chalcopyrite CdGeAs2 (I-42d) by DFT-LDA (remark: without LO-TO splitting) → top optical phonon 265 cm⁻¹ [measured: highest zone-centre phonon 274 cm⁻¹ (at room temperature, by Raman scattering, on a slice of an ingot)]
Ag2HgGeS3Se (Cm) by HSE12s → computed smallest direct gap 1.204 eV, shear modulus (Hill average) 18.14 GPa, Young's modulus (Hill average) 49.01 GPa, Poisson's ratio (Hill average) 0.350, longitudinal speed of sound in a polycrystal 3.715 km/s, transverse speed of sound in a polycrystal 1.782 km/s
BSe (R-3m), +1% biaxial strain in the (0001) plane by rev-vdW-DF2 → volume 16.6 Å³ per atom
InScTe$_{3}$ (P2$_{1}$/m) by r2SCAN+D3(BJ)+SOC → hole mass (harmonic mean over directions) 0.340 m_e
AsB$_{4}$PSb$_{2}$ (Amm2), -0.75% biaxial strain in the (010) plane by WC → computed smallest direct gap 0.627 eV
Cd$_{7}$Se$_{2}$Te$_{5}$ (C2/m) by GGA-PBEsol → mean distance from the Cd site to its 6 nearest neighbours 2.953 Å
CaCs$_{2}$F$_{2}$H$_{2}$ (I4/mmm), at 2 GPa by HSE → computed band gap 4.58 eV
AgS$_{4}$ScSn (Imma) by PET-OMAD-S (machine-learned potential) → shear modulus (Hill average) 23.88 GPa, Young's modulus (Hill average) 64.44 GPa, Poisson's ratio (Hill average) 0.349, longitudinal speed of sound in a polycrystal 4.843 km/s, transverse speed of sound in a polycrystal 2.332 km/s, elastic Debye temperature 280.3 K
CdPbSe2 (Pmc21) by DFT-LDA (remark: without LO-TO splitting) → top optical phonon 204 cm⁻¹
perovskite BaO$_{3}$Sn by HISS → volume 13.8 Å³ per atom [measured: volume 13.87 Å³/atom (diffraction)]
LaNNi$_{2}$P (Cmcm) by r²SCAN → density of states within about 0.4 eV of the Fermi level 0.622 states/eV per atom, highest zone-centre vibration of the computed cell 490.7 cm⁻¹
CuRh$_{5}$ (P4/mmm), at 4 GPa by GGA-PBEsol → density of states within about 0.2 eV of the Fermi level 1.257 states/eV per atom
CdHg$_{2}$S$_{3}$TeZn (Amm2) by vdW-DF3-opt2 (remark: doubtful: it includes the strain energy of another functional's geometry) → energy of mixing from CdHg2ZnTe4 and CdHg2ZnS4 in the Amm2 structure 7.529 meV/atom
LaMgSn$_{2}$ (P4/mmm) by GGA-PBEsol → energy of formation -0.61 eV per atom
Bi$_{3}$O$_{2}$S$_{4}$Sb (Cm) by MACE-MPA-0+D3(BJ) (machine-learned potential) → energy of formation -0.80 eV per atom
InLu$_{3}$S$_{6}$ (R3) by WC → computed band gap 1.76 eV
CdPb₂SeSTe (#8) by MACE-MPA-0 (machine-learned potential) → volume 28.7 Å³ per atom
In2Ga5P6Sb (R3m) by r2SCANh → computed smallest direct gap 0.830 eV
AlNb (P2$_{1}$/m) by r²SCAN → bulk modulus 151 GPa
AgAl$_{2}$IS$_{3}$ (Cm), on the lattice of AgGa2S3I by HSE → lowest optical phonon at the zone centre (negative if imaginary) 30.21 cm⁻¹
InSe$_{2}$Y (R$\bar{3}$m) by WC → energy of formation -1.30 eV per atom
Al$_{2}$Au$_{2}$Se$_{3}$Te (C2), at 4 GPa by r²SCAN → lattice constant a 11.56 Å, lattice constant b 6.147 Å, lattice constant c 5.919 Å, density 7.272 g/cm³, mean distance to the nearest neighbour 2.433 Å, shortest distance from Se to its first shell of neighbours 2.380 Å
MgO$_{4}$Se (I$\bar{4}$), -0.75% biaxial strain in the (001) plane by HSE → computed smallest direct gap 6.306 eV
AlP (P-6m2) by PET-OMat-S (machine-learned potential) → energy of formation -0.13 eV per atom [measured: AlP (F-43m): formation enthalpy -166.5 kJ/mol (single crystal, 298 K)]
Ga2AlNSb2 (Imm2) by mBEEF → density of states within about 0.2 eV of the Fermi level 0.110 states/eV per atom
GeSi2 (Imma), -3% biaxial strain in the (001) plane by GGA-PBEsol (remark: doubtful: the gap is so narrow that the bands may be crossed or inverted) → computed smallest direct gap 0.848 eV
As$_{3}$S$_{6}$Sc (R3m), on the lattice of ScAs3Se6 by rVV10 (remark: without LO-TO splitting) → top optical phonon 310 cm⁻¹
Ru$_{2}$WZn (Fm$\bar{3}$m), at 5 GPa by r²SCAN (remark: without LO-TO splitting) → top optical phonon 257 cm⁻¹
GaS (R3m), +3% biaxial strain in the (0001) plane by DFT-LDA → energy relative to the unstrained cell 15.26 meV/atom, mean in-plane stress, positive in tension 3.913 GPa
Zr2PdIrCu2In2 (P-4m2) by HSE12s → volume 17.1 Å³ per atom
In$_{3}$SnZn$_{2}$ (P4/mmm) by SOGGA (remark: without LO-TO splitting) → top optical phonon 131 cm⁻¹
B$_{2}$Ba$_{2}$MgS$_{6}$ (C2/m) by r²SCAN → lattice constant a 11.45 Å, lattice constant b 6.448 Å, lattice constant c 7.674 Å, density 3.413 g/cm³, mean distance to the nearest neighbour 2.145 Å, β of the conventional cell 118.3 °